Simulation summary

We ran DFT-r2SCAN on Nb$_{3}$WMo$_{3}$ (Fmm2) (uniaxial strain ∥ [010]: -2.25%, transverse dimensions constant) and found that its average nearest-neighbor distance ⟨d$_{NN}$⟩ is 2.724 Å, its shortest Nb nearest-neighbour distance is 2.737 Å and its largest Nb–ligand distance in the first coordination shell is 3.287 Å.

We ran WC on Fe$_{10}$Ga$_{5}$Si (Immm) and found that its density of states N(E) averaged over approximately E$_{F}$ ± 0.4 eV is 0.958 states/eV per atom, its spin polarization near E$_{F}$ is -43.34 % and its largest single-site spin moment (m$_{max}$) is 2.490 Bohr magnetons.

We ran optB86b-vdW on HfSHCl (R3m) (remark: doubtful: it includes the strain energy of another functional's geometry) and found that its ΔE$_{f}$ is -1.48 eV/atom.

When MnCu$_{14}$Sn (P4/mmm) is calculated with MACE-MPA-0 (machine-learned potential), the mean atomic volume is 12.8 Å³ per atom.

When Cs$_{2}$H$_{2}$Te (C2/c) is calculated with DFT-r2SCAN (remark: doubtful), the hole effective mass (harmonic mean over directions) is 2.412 m₀.

We ran DFT-PBEsol on NiCo$_{2}$HfO$_{6}$ (R3) ((0001) biaxial strain, ε = +1.6%) and found that its mean atomic volume is 9.6 Å³ per atom.

We ran DFT-r2SCAN on BaNb$_{5}$O$_{8}$ (P4/m) ((001) biaxial strain, ε = -0.75%) and found that its mean atomic volume is 12.7 Å³ per atom.

We ran optB86b-vdW on PdIn (Pm-3m) ((110) biaxial strain, ε = +3.6%) (remark: doubtful) and found that its Fermi-surface average of v$_{F}$ is 9.664 10⁵ m/s.

We ran DFT-HSE06 on carbon dioxide (CO$_{2}$) (C2/m) (remark: doubtful) and found that its hole effective mass (harmonic mean over directions) is 1.888 m₀.

We ran DFT-PBEsol on VMoIr10 (Imm2) and found that its mean atomic volume is 14.0 Å³ per atom.

When Hg$_{2}$SnSiAs$_{4}$ (I-42m) is calculated with DFT-r2SCAN, the mean atomic volume is 26.3 Å³ per atom.

We ran PET-MAD-S 1.6+D3(BJ) (machine-learned potential) on Rb$_{2}$CuAuC$_{4}$ (P4/mmm) and found that its mean atomic volume is 24.9 Å³ per atom.

When CsIBr (Cm) (Cm order with 100% unlike pairs) is calculated with DFT-HSE06, the a is 9.625 Å, the lattice constant b is 7.174 Å, the lattice parameter c is 9.608 Å, the calculated density is 3.404 g/cm3 and the average nearest-neighbor distance ⟨d$_{NN}$⟩ is 3.201 Å.

We ran PBEsol0 on La$_{2}$ScGaO$_{6}$ (C2/m) and found that its theoretical band gap is 6.26 eV.

We ran DFT-r2SCAN on In5AlN4P2 (R3) and found that its calculated density is 5.648 g/cm3, its average nearest-neighbor distance ⟨d$_{NN}$⟩ is 2.152 Å, its a is 6.320 Å, its lattice parameter c is 18.34 Å and its mean distance d$_{avg}$ of the 4 nearest atoms from the In site is 2.305 Å.

We ran DFT-PBEsol on Sr$_{2}$YScAg$_{4}$Zn$_{4}$ (C2/m) (shear strain of +1.12% between the [001] and [010] directions) and found that its density of states N(E) averaged over approximately E$_{F}$ ± 0.4 eV is 0.729 states/eV per atom, its total energy per atom referenced to zero strain is 0.140 meV/atom and its shear stress is 0.203 GPa.

When ullmannite-type IrBiSe (uniaxial strain ∥ [111]: -1.6%) is calculated with DFT-r2SCAN, the mean atomic volume is 21.2 Å³ per atom.

When silver selenogallate (AgGaSe$_{2}$) (Ibam) is calculated with r2SCAN+D4 (remark: doubtful: it includes the strain energy of another functional's geometry), the ΔE$_{f}$ is -0.44 eV/atom. Experiment gives AgGaSe2 (I-42d) a formation enthalpy of -239.4 kJ/mol (298 K, EMF).

When Ta$_{4}$Mn$_{3}$ (I4/mmm) is calculated with DFT-PBEsol, the density of states N(E) averaged over approximately E$_{F}$ ± 0.2 eV is 0.279 states/eV per atom.

We ran PET-OMAD-S+D3(BJ) (machine-learned potential) on Rb$_{2}$SbSeCl$_{5}$ (I4mm) and found that its mean atomic volume is 27.0 Å³ per atom.

We ran PET-OMat-S (machine-learned potential) on Zr$_{4}$HfWN$_{6}$ (C2/m) and found that its Voigt–Reuss–Hill shear modulus is 72.13 GPa, its VRH Young's modulus is 186.3 GPa, its Poisson's ratio (Voigt–Reuss–Hill average) is 0.292, its polycrystalline longitudinal sound velocity is 5.441 km s⁻¹, its transverse sound velocity v$_{t}$ of the polycrystalline aggregate is 2.951 km s⁻¹ and its θ$_{D}$ from the mean sound velocity is 411.2 K.

We ran BEEF-vdW on Mg2AlNbO6 (Fm-3m) and found that its mean atomic volume is 11.1 Å³ per atom.

When LiNbS2 (P-6m2) is calculated with DFT-HSE06, the mean atomic volume is 16.0 Å³ per atom. Measurements on LiNbS2 (P63/mmc) find a volume of 15.49 Å³/atom (diffraction).

When CmO$_{2}$ (Fm-3m) is calculated with DFT-r2SCAN (remark: doubtful), the density of states N(E) averaged over approximately E$_{F}$ ± 0.2 eV is 0.597 states/eV per atom, the Fermi-surface average of v$_{F}$ is 2.022 10⁵ m/s and the spin polarization near E$_{F}$ is 100 %.